Calculated properties

r²SCAN predicts that AmF2 (Pnma) has a ΔH$_f$ of -3.77 eV/atom.
r²SCAN gives Rh$_4$Sc$_2$SrBa (No. 123) a G of 28 GPa and an E-modulus of 76 GPa.
r²SCAN predicts that Cu$_2$Pd$_3$Ti (No. 164) has a G of 76 GPa and an E-modulus of 200 GPa.
r²SCAN gives the (10-12) WHfC$_2$ surface (No. 194) a vacuum work function of 4.57 eV.
r2SCAN+rVV10 predicts that Ta$_{37}$Se$_{30}$ (No. 6) (spin-restricted) has a ρ$_{calc}$ of 11.09 g/cm³, a cohesive energy of 6.47 eV/atom and a N(E$_F$) of 0.431 per eV per atom.
r²SCAN gives the (10-13) Ta$_2$C surface (No. 186) a specific surface energy of 3.29 J/m2.
r²SCAN predicts that the (10-10) surface of Zr3Ta2N4 (P63/mmc) has a vacuum work function of 3.71 eV.
r²SCAN gives rock-salt TiN (No. 225) an atomic volume of 9.5 Å^3/atom. In the lab, TiN (Fm-3m) shows a volume of 9.49 Å³/atom (diffraction).
r²SCAN predicts that the (001) surface of Ca7PtTa16O48 (I4/mmm) (remark: perhaps lowered by a distortion) has a specific surface energy of 1.32 J/m2.
a hydrogen-like model (on r2SCAN's band mass) predicts that oxygen incorporated on the nitrogen sublattice (ON) in Al$_2$InN$_3$ (No. 9) (remark: a hydrogen-like estimate) has a distance of the deepest charge transition level from the closer band edge, calculated with HSE06 of 0.04 eV and an oxygen donor binding energy below the conduction band edge with the HSE06 hybrid functional of 0.04 eV.
r2SCAN+rVV10 predicts that MoSnBe$_3$Ag$_6$SiTe$_{12}$ (No. 8) (remark: the magnetic order is undecided) has a maximum magnetic moment on an individual atom of 1.47 μ_B, a saturation magnetisation μ_0M_s of 0.03 T and a FM stabilisation energy against the most favourable competing order of -3 meV per magnetic atom.
r2SCAN+rVV10 gives 1T-HfS2 (P-3m1) a bulk modulus K of 39 GPa. As measured, it has a bulk modulus of 31.9 GPa.
HSE06 predicts that AlVO3 (R3c) has a computed minimum direct energy gap of 2.95 eV, a ρ$_{calc}$ of 4.51 g/cm³ and an energy above the convex hull of competing phases of 40 meV/atom.
HSE06 gives Ga24NbB7N32 (P1) a ΔH$_f$ of -0.52 eV/atom.
r2SCAN+rVV10 gives CdRb$_2$O$_2$ (No. 60) an atomic volume of 20.7 Å^3/atom.
r²SCAN gives Ti8IrPt7Ge8 (Imm2) an atomic volume of 17.3 Å^3/atom.
RPBE predicts that the (0001) Al$_7$In$_5$N$_7$ surface (No. 156) (remark: on the second side of (0001), next to In) has an E$_a$(H$_2$(g) dissociative adsorption, RPBE) of 1.71 eV, a RPBE transition-state energy for H$_2$ dissociation of 1.71 eV and a DFT-RPBE energy of side-by-side H$_2$ dissociation products of 1.20 eV.
r2SCAN+U gives V$_3$La$_4$SiO$_{16}$ (No. 115) (remark: the magnetic order is undecided) a maximum magnetic moment on an individual atom of 0.19 μ_B, a saturation magnetisation μ_0M_s of 0.03 T and a FM stabilisation energy against the most favourable competing order of 0.0 meV per magnetic atom.
r²SCAN predicts that TcZr$_3$Ba$_{24}$O$_{31}$Cl (No. 99) has a maximum magnetic moment on an individual atom of 2.14 μ_B, a saturation magnetisation μ_0M_s of 0.00 T and a FM stabilisation energy against the most favourable competing order of -1 meV per magnetic atom.
r²SCAN gives LuGeO$_3$ (No. 92) an atomic volume of 13.1 Å^3/atom.
PBEsol gives Al$_2$W$_4$Ti$_5$B$_4$C$_5$ (No. 194) a G of 171 GPa and an E-modulus of 419 GPa.
r²SCAN gives Cs3Y2I9 (P-3m1) a ρ$_{calc}$ of 4.29 g/cm³, an energy above the convex hull of competing phases of 17 meV/atom and a cohesive energy of 3.27 eV/atom.
r²SCAN gives HgMg$_2$F$_6$ (No. 136) a magnetic moment per atom of 0.00 μB per atom.
r2SCAN+rVV10 predicts that TlHf$_{20}$C$_{16}$Sb$_8$ (No. 164) has an atomic volume of 17.4 Å^3/atom.
r²SCAN gives ThSiN (No. 166) a ΔH$_f$ of -1.31 eV/atom.
r2SCAN+rVV10, against HSE06's band edges predicts that interstitial H in Mg2In2SeS4 (P-3m1) has a deepest defect level measured from the nearest band edge of 0.31 eV, a position of the defect's donor level below E$_{CBM}$ of 0.31 eV, an acceptor ionisation energy (E$_A$ − E$_V$) of 1.03 eV and a formation energy of interstitial H⁺ with the Fermi level at the valence band maximum of 0.46 eV.
r2SCAN+rVV10 gives the (21-31) Zn$_2$GeO$_4$ surface (No. 148) (remark: about 0.3 eV more on a face of like energy) an ionisation potential from a semi-local functional of 7.40 eV and a χ (semilocal DFT) of 4.71 eV.
r²SCAN gives CaGdTl2 (Amm2) a maximum magnetic moment on an individual atom of 7.28 μ_B, a saturation magnetisation μ_0M_s of 0.00 T, a Fermi-level spin polarization magnitude of 0.00 % and a FM stabilisation energy against the most favourable competing order of -9 meV per magnetic atom.
r2SCAN+rVV10 gives Hf$_2$MgBa$_2$K$_2$O$_5$F$_6$ (No. 129) a magnetic moment per atom of 0.00 μB per atom.
HSE06 gives Ba4WO7 (C2/c) a computed minimum direct energy gap of 3.94 eV, a ρ$_{calc}$ of 6.71 g/cm³ and an energy above the convex hull of competing phases of 9 meV/atom.
r²SCAN gives Nb$_9$PdS$_{16}$ (No. 164) a computed band gap of 0.00 eV.
r²SCAN predicts that Ti$_5$ScN$_3$ (No. 10) has a ρ$_{calc}$ of 4.72 g/cm³, an energy above the convex hull of competing phases of 48 meV/atom, a cohesive energy of 6.06 eV/atom and a N(E$_F$) of 0.48 per eV per atom.